With HSE06, we obtain for the magnesium gallium oxide Mg3Ga2O6 (R3m) (-2.4% biaxial strain in (0001), no Poisson relaxation) a calculated Eg of 4.70 eV.

Calculations on ScSb2Se2S2Br (C2/m) (uniaxial [010] strain of -1%) with r2SCAN+D3(BJ) yield a calculated Eg of 1.52 eV.

With HISS, we obtain for InSr2O3F (P4/nmm) (lattice parameters set to Ba2InO3F values) a calculated Eg of 3.87 eV.

With r2SCAN0, we obtain for orthorhombic silicon(IV) selenide (Ibam) (pressurized to 1 GPa) a calculated Eg of 3.38 eV. Measurements on SiSe2 (phase not stated) at ambient pressure find a band gap of 2.4 eV.

With HSE06+D3, we obtain for the calcium aluminum selenide Ca2Al2Se5 (P-3m1) (biaxial ε∥ = +0.5%, (0001) plane) a calculated Eg of 1.66 eV.

Calculations on ScPdAu (I4mm) with HSE06 yield a calculated Eg of 0.00 eV.

With HSE06, we obtain for TiGe3C4 (R3m) a calculated Eg of 1.58 eV.

Calculations on intermetallic Ca8Cd3Ag (P422) (lattice parameters set to Ca8Zn3Ag values) with PBEsol yield a calculated Eg of 0.00 eV.

Calculations on LaCsS2O8 (P-3m1) with BEEF-vdW yield a calculated Eg of 4.15 eV.

Calculations on SbN2F5 (Immm) with HSE06+D3(BJ) yield a calculated Eg of 6.67 eV.

Calculations on TiP2S6 (R3) with evGW0@PBEsol yield a calculated Eg of 2.96 eV.

With HSE06, we obtain for AlGaHgSeTe3 (P1) a calculated Eg of 1.85 eV.

With PBEsol, we obtain for Sr6SiGeO2 (Imm2) (pressurized to 1 GPa) (remark: doubtful: the gap is so narrow that the bands may be crossed or inverted) a calculated Eg of 0.04 eV.

With HSE06, we obtain for LiClF (I4/mmm) a calculated Eg of 2.82 eV.

With PBEsol, we obtain for Cs2HfCl4Br2 (C2/m) (+2% biaxial strain in the (100) plane) a calculated Eg of 3.67 eV.

With HSE06+D3(BJ), we obtain for Cu2Bi2O2SSe (P4mm) a calculated Eg of 1.41 eV. In experiments on BiCuOS0.5Se0.5 (alloy, P4/nmm), the band gap is 0.89 eV (infrared diffuse reflectance).

Calculations on CsRbLi2S2 (P4mm) with PBEsol yield a calculated Eg of 2.79 eV.

With optB88-vdW, we obtain for intermetallic Ta2HfAl9 (Fmmm) a calculated Eg of 0.00 eV.

Calculations on intermetallic Ni3Pd (Fmmm) with HSE06 yield a calculated Eg of 0.00 eV.

Calculations on intermetallic Pt5Au (P4/mmm) (biaxial ε∥ = -2.4%, (001) plane) with HSE12 yield a calculated Eg of 0.00 eV.

Calculations on TiSTe (P-6m2) (pressurized to 4.5 GPa) with HSE06+D3(BJ) yield a calculated Eg of 0.00 eV.

With optB88-vdW, we obtain for intermetallic ZrNbWPd (Immm) (+2% [010] uniaxial strain, lateral dimensions fixed) a calculated Eg of 0.00 eV.

Calculations on MgCuZnCdSe4 (I-4) (at 6 GPa) with PBEsol yield a calculated Eg of 0.00 eV.

Calculations on intermetallic V2Au (C2/m) (uniaxial [001] strain of -1.6%) with r2SCAN yield a calculated Eg of 0.00 eV.

With LAK, we obtain for Cd2MgSSe2 (Immm) a calculated Eg of 1.04 eV.

Calculations on the hafnium zirconium oxide Hf3ZrO8 (C2/m) with HSE06 yield a calculated Eg of 5.47 eV.

With DD-PBE0, we obtain for zinc aluminum telluride (Fd-3m) a calculated Eg of 1.02 eV.

With r2SCAN+SOC, we obtain for MgHgC4N4S4 (I-4) (on the lattice of CdHgC4N4S4) a calculated Eg of 2.83 eV.

With r2SCAN+SOC, we obtain for SnP (C2/m) a calculated Eg of 0.48 eV.

With HSE06, we obtain for CuV2O6 (P-1) (-1% uniaxial strain along [001]) a calculated Eg of 3.49 eV.

Calculations on TaSi2C3 (Imm2) with HSE06 yield a calculated Eg of 0.00 eV.

Calculations on W6GeSi2 (P-62m) (lattice parameters set to Ti6GeSi2 values) with HSEsol yield a calculated Eg of 0.00 eV.